First-principles data

Sr2H3Br (P-3m1)
functional: BLYP
formation energy: -1.02 eV per atom

D022 VAl3 (I4/mmm), +6.75% shear strain between [100] and [001]
functional: HSE06
remark: without LO-TO splitting
highest zone-center phonon frequency: 404 cm⁻¹

LaHfSbO6 (P312)
functional: DD-r²SCANH+SOC
calculated smallest direct gap: 6.465 eV

RuPdGa2 (Fm-3m)
functional: HSE06
elastic constant C44: 80.17 GPa
Poisson's ratio (Hill average): 0.348
longitudinal speed of sound in a polycrystal: 5.202 km/s
transverse speed of sound in a polycrystal: 2.511 km/s
elastic Debye temperature: 350.0 K

AgZn2InO4 (I-42m), -3% uniaxial strain along [110]
functional: r2SCAN
volume: 13.6 Å³ per atom

NaAlTe2 (C2)
functional: HSE06
calculated smallest direct gap: 3.281 eV

CsPdCl3 (C2/m)
functional: PBEsol
remark: doubtful
mean electron effective mass: 3.51 electron masses

CsK2InCl6 (R3), +1% biaxial strain in the (0001) plane
functional: PBEsol
calculated band gap: 3.78 eV

CClN (Pmmn), at 3 GPa
functional: HSE06+D3
calculated band gap: 6.73 eV

YAgCuSi2 (I-4m2)
functional: r²SCAN-L
density of states within about 0.2 eV of the Fermi level: 0.209 states/eV per atom

K3Rh3TeSe5 (Cm)
functional: PBEsol
remark: doubtful
mean electronic relative permittivity: 13.30
long-wavelength refractive index (mean over directions): 3.647

Pb2CdSn2S5 (R-3m), +1.5% biaxial strain in the (0001) plane
functional: PBEsol
volume: 24.0 Å³ per atom

Al3InGa2As2P4 (C2)
functional: PBEsol
mean electron effective mass: 0.35 electron masses

V2MoO8 (Cmm2), +2% uniaxial strain along [100]
functional: r2SCAN
lattice constant a: 3.714 Å
lattice constant b: 19.02 Å
lattice constant c: 4.102 Å
density: 3.733 g/cm³
mean distance to the nearest neighbour: 1.727 Å
shortest distance from Mo to its first shell of neighbours: 1.695 Å
observed: V2MoO8 (Cmm2): a = 3.62, b = 19.4, c = 4.13 Å (diffraction, on the paper's own axes)

manganese distannide (Pnnm)
functional: PBEsol+DMFT
remark: not the ground state
largest lasting moment of a d shell in the paramagnet: 2.991 μB
largest instantaneous moment of a d shell: 3.238 μB

BaMgZnGa2 (I-4m2), +2% uniaxial strain along [110], other dimensions held
functional: r2SCAN
density of states within about 0.2 eV of the Fermi level: 0.420 states/eV per atom
energy relative to the unstrained cell: 2.425 meV/atom
uniaxial stress, positive in tension: 1.581 GPa

TaMo7 (I4/mmm)
functional: PBEsol
bulk modulus: 271 GPa

SiSe2 (P63mc)
functional: r²SCAN+rVV10
lowest optical phonon at the zone centre (negative if imaginary): 24.17 cm⁻¹

Mo5RuAgAl (Pmm2)
functional: PET-OMat-S (machine-learned potential)
remark: without LO-TO splitting
highest zone-center phonon frequency: 342 cm⁻¹

Zn2C (P-3m1)
functional: LDA
formation energy: 0.97 eV per atom

GeBiSe3 (P-31m)
functional: r²SCAN+D3(BJ)
hole mass (harmonic mean over directions): 0.417 m_e
highest zone-centre vibration of the computed cell: 323.8 cm⁻¹

CdZn3Se4 (R3m), +2.4% biaxial strain in the (11-20) plane
functional: GW (G₀W₀@r²SCAN)
calculated band gap: 1.72 eV
observed: CdZn3Se4 (alloy, F-43m): band gap = 2.46 eV (film, 15 K, photoluminescence)

CN (Pnnm), -0.5% uniaxial strain along [010]
functional: MACE-MPA-0+D3(BJ) (machine-learned potential)
volume: 6.2 Å³ per atom

Ba2BiTaO6 (R-3), +2% biaxial strain in the (10-10) plane
functional: GLLB-SC
remark: doubtful: the cells may differ in a second way, such as a distortion that only some of them made, so their differences needn't come from the stated change
calculated band gap: 4.30 eV
observed: Ba2BiTaO6 (R-3): band gap = 3.2 eV (film, 40 nm, optical absorption)